Simulation summary

At the GGA-PBEsol level, Li₂MnBr₂Cl₂ [Cmmm, No. 65] (superlattice with a 1 + 1 repeat) shows a polycrystalline shear modulus in the Voigt-Reuss-Hill approximation of 14.92 GPa, a modulus of elasticity (Hill average) of 37.10 GPa, a highest Γ-point phonon frequency of the simulation cell of 334.4 1/cm, a maximum site-projected spin moment of 4.411 Bohr magnetons, a magnetocrystalline anisotropy energy (positive for an easy axis) of -0.070 meV per atom and a magnetocrystalline anisotropy constant K (K > 0 for an easy axis) of -0.535 MJ/m³.
According to r2SCAN-L, Rh₂PtTi₂Al₂ [R3m, No. 160] (superlattice with a 1 + 1 repeat) has a CBM effective mass of 1.40 m_e.
At the r²SCAN level, isoferroplatinum (FePt₃) (remark: not the ground state) shows a net magnetic moment μ of 1.2 μB per atom. Experiment gives FePt3 (disordered fcc, Fm-3m) a saturation moment per atom of 1 μB (disordered by cold working, low temperature).
At the LDA level, NbB₂ [R3̄m, No. 166] (remark: doubtful: it includes the strain energy of another functional's geometry) shows an enthalpy of formation of -0.7 eV atom⁻¹. In experiments on NbB2 (P6/mmm), the formation enthalpy is -181 kJ/mol (298 K, direct synthesis calorimetry).
According to r²SCAN, BaSrNi2Sn2 [P21/m] (2 + 2 superlattice) has a volume of 27 Å3/atom.
According to EV93, a sheet of CoSe (two layers, parallel, Se over a hollow) has a calculated band gap of 0.0 eV.
At the SOGGA level, LaCuZn₂Ge [Imm2, No. 44] shows a volume of 18 Å3/atom.
According to MS2, B₄SbAsP₂ [Pm, No. 6] (superlattice with a 1 + 1 repeat) has a CBM effective mass of 0.29 m_e.
According to BEEF-vdW, Nb₂Co₂SiGe [P2₁/m, No. 11] (superlattice with a 2 + 2 repeat) has a density of states within about 0.4 eV of the Fermi energy of 0.590 states/eV per atom.
According to rMS-RPBEl, TaVSi₄ [P4/nmm, No. 129] (superlattice with a 2 + 2 repeat) has a volume of 14 Å3/atom.
At the optB86b-vdW level, Au₆CuPdIn₂ [P3m1, No. 156] (superlattice with a 2 + 2 repeat) shows a density of states within about 0.4 eV of the Fermi energy of 0.363 states/eV per atom.
At the HSE level, TaAlSi [Pmn2₁, No. 31] (superlattice with a 2 + 2 repeat) shows a calculated band gap of 0.0 eV.